First-principles data

compound	symmetry	system	theory	remark	result	experiment
AuBO₂	Fmmm	-	DFT-PBEsol	-	E_f -1.4 eV atom⁻¹	-
Ca₂Cl₂FH	P-4m2	-	TPSS	-	computed direct gap Eg,dir 4.674 eV	-
ordered Na₀.₅Li₁.₅BF₅	C2/m	ε_biax = +1% in the (001) plane	hybrid DFT (HSE06)	-	lattice parameter a 13.03 angstrom; unit-cell parameter b 5.406 angstrom; ρ 2.367 g/cm^3; mean distance to the closest neighbouring atom 1.621 angstrom; shortest F–neighbor distance in the first coordination shell 1.393 angstrom; longest F bond length in the first coordination shell 1.993 angstrom	-
CuSnGe2O6	R3	-	vdW-DF3-opt2	-	atomic volume 12 Å^3/atom	-
MnTe	F-43m	at the lattice parameters of MgTe	optB88-vdW	without LO-TO splitting	highest-frequency Γ mode without LO–TO splitting 159 cm-1	MnTe (F-43m): highest zone-centre phonon 190 cm⁻¹ (film, 17 K, Raman scattering)
Al₂Ca₂In	Immm	at the lattice parameters of Ca₂Zn₂In	rVV10	-	computed Eg 0.0 eV	-
BaFe2C2	I4/mmm	+3% biaxial strain in the (001) plane, other dimensions held	DFT (r2SCAN)	without LO-TO splitting	highest-frequency Γ mode without LO–TO splitting 566 cm-1	-
AlAsS₄	I-4	-	DFT (LDA)	doubtful: it includes the strain energy of another functional's geometry	E_f -0.5 eV atom⁻¹	-
CdSe₄Sn₃	P4/mmm	-	hybrid DFT (HSE06)	without LO-TO splitting	highest-frequency Γ mode without LO–TO splitting 150 cm-1	-
Al₂SSi	I-42d	-	DFT (LDA)	-	hole conductivity effective mass (directional harmonic mean) 0.587 m₀	-
C₅Si₄Ti	R3m	-	GFN1-xTB (tight binding)	-	atomic volume 11 Å^3/atom	-
D019 Co₃W	-	ε_biax = +1.5% in the (10-10) plane	hybrid DFT (HSE06)	-	net magnetization 0.8 μB per atom	-